Computed values

compound; space group; case; theory; remark; result; lab value
CdZnSSe; P3m1; -2.25% biaxial strain in the (0001) plane; LDA; -; lowest optical phonon at the zone centre (negative if imaginary) 43.16 cm⁻¹; -
Sn3Ge4Se4Te3; R3m; -; SevenNet-0 (machine-learned potential); -; "elastic constant C44 14.57 GPa; Poisson's ratio (Hill average) 0.305; longitudinal speed of sound in a polycrystal 3.094 km/s; transverse speed of sound in a polycrystal 1.640 km/s; elastic Debye temperature 179.6 K"; -
HfCrN2; P-6m2; -; RPBE; -; "density of states within about 0.2 eV of the Fermi level 0.495 states/eV per atom; mean Fermi velocity 2.956 10⁵ m/s; spin polarisation near the Fermi level 33.18 %; largest spin moment on one atom 2.321 μB"; -
perovskite cesium cadmium fluoride; -; -; WC; -; calculated smallest direct gap 4.342 eV; -
wurtzite BP; P63mc; +0.5% biaxial strain in the (0001) plane; PET-OMat-S (machine-learned potential); -; "energy relative to the unstrained cell 0.801 meV/atom; mean in-plane stress, positive in tension 2.169 GPa"; -
LiPdGa2; Fm-3m; at 5 GPa; PET-OMat-S (machine-learned potential); -; volume 14.0 Å³ per atom; LiPdGa2 (Fm-3m) at ambient pressure: volume 13.87 Å³/atom (diffraction)
fcc nickel; -; -0.75% biaxial strain in the (001) plane; WC; -; calculated band gap 0.00 eV; unstrained Ni (Fm-3m): band gap 0 eV (a metal, no gap)
C15 TaV2; Fd-3m; -1.6% uniaxial strain along [111]; PET-OMat-S (machine-learned potential); -; volume 15.1 Å³ per atom; unstrained TaV2 (Fd-3m): volume 15.29 Å³/atom (diffraction)
wurtzite GaP; P63mc; -; r²SCAN+SOC; -; calculated band gap 1.62 eV; GaP (P63mc): band gap 2.19 eV (nanostructure, film, 10 K, photoluminescence excitation)
Al12P6BiSb4As; Cm; -; MACE-MPA-0 (machine-learned potential); -; "shear modulus (Hill average) 28.87 GPa; Young's modulus (Hill average) 76.18 GPa; Poisson's ratio (Hill average) 0.319; longitudinal speed of sound in a polycrystal 5.471 km/s; transverse speed of sound in a polycrystal 2.819 km/s; elastic Debye temperature 324.1 K"; -
ordered Na1.5Li0.5ZnS2; Imm2; -; PBEsol; -; longest distance from Na to its first shell of neighbours 3.420 Å; -
Hf2ZrNbO8; P-4m2; +1.5% uniaxial strain along [110], other dimensions held; r²SCAN; -; "energy relative to the unstrained cell 3.433 meV/atom; uniaxial stress, positive in tension 7.059 GPa"; -
ordered NbS0.5SeTe0.5; P3m1; P3m1 order with 27% unlike pairs; r²SCAN+D3(BJ); -; "density 6.159 g/cm³; mean distance to the nearest neighbour 2.587 Å; lattice constant a 3.482 Å; lattice constant c 25.85 Å"; -
MgCdSi; I-4m2; -; PW91; -; calculated band gap 0.00 eV; -
Sr3CdFe2O6; C2/m; +0.8% biaxial strain in the (100) plane; PBE; -; "density of states within about 0.4 eV of the Fermi level 0.327 states/eV per atom; spin polarisation near the Fermi level -54.03 %; largest spin moment on one atom 3.013 μB; energy relative to the unstrained cell 1.010 meV/atom; mean in-plane stress, positive in tension 1.610 GPa"; -
ordered In0.375Ga0.625Se; -; freestanding sheet, -1% biaxial strain in its plane; SevenNet-l3i5 (machine-learned potential); -; "energy relative to the unstrained cell 1.608 meV/atom; mean in-plane stress, positive in tension -0.788 N/m"; -
Mg3CdZn2O6; P3m1; -0.5% uniaxial strain along [11-20]; PBE; -; calculated band gap 0.58 eV; -
zinc-blende cadmium oxide; -; +2% biaxial strain in the (110) plane; PBEsol; -; "density 6.445 g/cm³; mean distance to the nearest neighbour 2.207 Å; shortest distance from O to its first shell of neighbours 2.207 Å; longest distance from O to its first shell of neighbours 2.210 Å; strain normal to the (110) plane -2.584 %"; unstrained CdO (cubic, Fm-3m): density 8150 kg/m³ (298 K)
rhombohedral RbGeI3; R3m; +3% biaxial strain in the (10-10) plane; PET-MAD-S 1.6 (machine-learned potential); -; volume 46.0 Å³ per atom; unstrained RbGeI3 (Pm-3m): volume 43.07 Å³/atom (diffraction)
ordered Hf0.5Zr0.5O2; P-4m2; +2.4% shear strain between [001] and [110]; HSE06@PBE; -; calculated smallest direct gap 6.411 eV; -
sphalerite (zinc sulfide); -; +2.4% biaxial strain in the (001) plane; revPBE; -; hole mass (harmonic mean over directions) 0.376 m_e; unstrained ZnS (zincblende, F-43m): hole mass 0.59 m_e (300 K)
ordered Si0.5Ge0.25Sn0.25; P-4m2; -; PBE; -; volume 24.9 Å³ per atom; -
TiPtSe4; C2/m; -; LDA; doubtful; density of states within about 0.2 eV of the Fermi level 0.334 states/eV per atom; -
Pt6FeNi7; P4/mmm; -; r²SCAN; -; net moment 0.78 μB per atom; -
ordered AlSe0.75S0.25; P3m1; -1.5% biaxial strain in the (0001) plane, other dimensions held; PBE+D3(BJ); -; lowest optical phonon at the zone centre (negative if imaginary) 24.70 cm⁻¹; -
Ti3Mn3InSb; Amm2; -; PET-OMat-S (machine-learned potential); -; energy of formation -0.07 eV per atom; -
YScAl4N6; Cm; +1.5% biaxial strain in the (001) plane; r²SCAN; -; mean electron mass 0.43 electron masses; -
matlockite-type SrFCl; -; +2.4% biaxial strain in the (001) plane; PBE; -; volume 21.0 Å³ per atom; unstrained SrFCl (P4/nmm): volume 19.74 Å³/atom (diffraction)
ilmenite-type potassium metaantimonate; -; -; LDA; -; mean electron mass 0.43 electron masses; -
ordered ZnS0.75Se0.25; P3m1; +1.5% biaxial strain in the (0001) plane; AM05; -; "energy relative to the unstrained cell 4.032 meV/atom; mean in-plane stress, positive in tension 1.944 GPa"; -
ordered W0.5Mo0.5S2; -; freestanding sheet, +1.5% biaxial strain in its plane; HSE06; -; calculated smallest direct gap 2.050 eV; -
CsTiICl2; P4/mmm; -2.25% uniaxial strain along [100]; PBEsol; -; net moment 0.40 μB per atom; -